* fcc Li: GGA-PBEsol average volume per atom 20 Å3/atom; vs measured: volume = 21.35 Å³/atom (diffraction)
* RuCoNiSi₆ (ruthenium cobalt nickel silicide) (P3m1): GGA-PBEsol average volume per atom 13 Å3/atom
* ScTaO₄ (scandium tantalum oxide) (P-4m2): GGA-PBEsol average volume per atom 10 Å3/atom
* ordered ZnSe₀.₂₅Te₀.₇₅ (P3m1): SCAN (remark: doubtful: the cell isn't fully relaxed) average volume per atom 27 Å3/atom
* intermetallic GaAl₂ (I4/mmm): GGA-PBEsol (remark: doubtful: the k-mesh, or the interpolation on it, may be too coarse) average volume per atom 17 Å3/atom
* SrY₂CoO₅ (strontium yttrium cobalt oxide) (Immm), magnetic moments reversed on every other (001) plane: GGA-PBEsol average volume per atom 13 Å3/atom
* LaGaO₃ (lanthanum gallium oxide) (Imma), uniaxially strained by -1.5% along [001]: MACE-MPA-0+D3(BJ) (machine-learned potential) average volume per atom 12 Å3/atom; vs measured: unstrained LaGaO3 (Pnma): volume = 11.78 Å³/atom (diffraction)
* intermetallic TiMo₃Fe₈ (P3m1): EAM (force field) average volume per atom 13 Å3/atom
* La3NaAu2O6 (C2/m): GGA-PBEsol average volume per atom 19 Å3/atom
* zinc-blende SiC, uniaxially strained by +2% along [110]: GFN1-xTB (tight binding) average volume per atom 11 Å3/atom; vs measured: unstrained SiC (F-43m): volume = 10.35 Å³/atom (diffraction)
* Ga₃InTe₂Se₂ (P3m1): PBEsol+D3(BJ) average volume per atom 27 Å3/atom
* TiCl₂ (titanium chloride) (P-3m1): LDA+U average volume per atom 18 Å3/atom
* CsCl-type CdGd (Pm-3m): GGA-PBEsol average volume per atom 26 Å3/atom
* Al3B5N8 (Pmm2): vdW-DF-cx average volume per atom 10 Å3/atom
* Sr₂NbPbO₆ (strontium niobium lead oxide) (P4/mmm): vdW-DF-C09 average volume per atom 15 Å3/atom
* InP (indium phosphide) (P6₃/mmc): GFN1-xTB (tight binding) average volume per atom 21 Å3/atom; vs measured: InP (F-43m): volume = 25.03 Å³/atom (diffraction)
* MnMoP2 (P-6m2), at 3 GPa: GGA-PBEsol average volume per atom 13 Å3/atom
* NiRhAsBi (P3m1): GGA-PBE average volume per atom 18 Å3/atom
* Ag₆O₂ClI (P4/mmm): MACE-MPA-0 (machine-learned potential) average volume per atom 19 Å3/atom
* PtNbS₂Se₂ (P2/m): r²SCAN+D3(BJ) average volume per atom 21 Å3/atom
* Mg4GeSiO8 (P3m1): MACE-MPA-0 (machine-learned potential) average volume per atom 11 Å3/atom
* Zr₂CrB₂ (zirconium chromium boride) (P4/mbm): PET-OMat-S (machine-learned potential) (remark: not the ground state) average volume per atom 13 Å3/atom
* KInZr₂O₆ (potassium indium zirconium oxide) (P4/mmm), P = 5 GPa: r²SCAN average volume per atom 13 Å3/atom
* intermetallic Ru₂IrNi (Pmm2): GGA-PBEsol average volume per atom 13 Å3/atom
* hexagonal diamond Si (P63/mmc), +1.2% uniaxial strain along [1-100]: SCC-DFTB (tight binding) average volume per atom 21 Å3/atom; vs measured: unstrained Si (Fd-3m): volume = 20.02 Å³/atom (diffraction)
* MnP-type NiSi (Pnma), -1% biaxial strain in the (001) plane: GGA-PBE average volume per atom 12 Å3/atom; vs measured: unstrained NiSi (Pnma): volume = 12.10 Å³/atom (diffraction)
* intermetallic NbCu (R-3m): PET-OMat-S (machine-learned potential) average volume per atom 16 Å3/atom
* Na₂LiAg₂F₅ (sodium lithium silver fluoride) (Imm2), P = 6 GPa: GGA-PBE average volume per atom 12 Å3/atom
* intermetallic Hf₃NbFe₈ (P3m1), uniaxially strained by -0.8% along [0001]: GGA-PBE average volume per atom 14 Å3/atom
* intermetallic WMoIrAg (Pmm2): PET-OMat-S (machine-learned potential) average volume per atom 16 Å3/atom
* AlIn₅P₄As₂ (P3m1): GGA-PBEsol average volume per atom 25 Å3/atom
* ordered Ga₀.₅Al₀.₅N (R-3m), P = 12 GPa: GGA-PBEsol average volume per atom 8 Å3/atom